Experimentally, Sn3O4 (P21/c) has a band gap of 2.61 eV (nanostructure, diffuse reflectance).
Q: What does r²SCAN+rVV10 give for Te substituting for Sn (3-fold site) in Sn3O4 (P21/c) (1 in 12)?
A: The theoretical maximum gap around the Fermi energy is 0.996 eV and the theoretical energy gap between occupied and unoccupied states is 0.996 eV.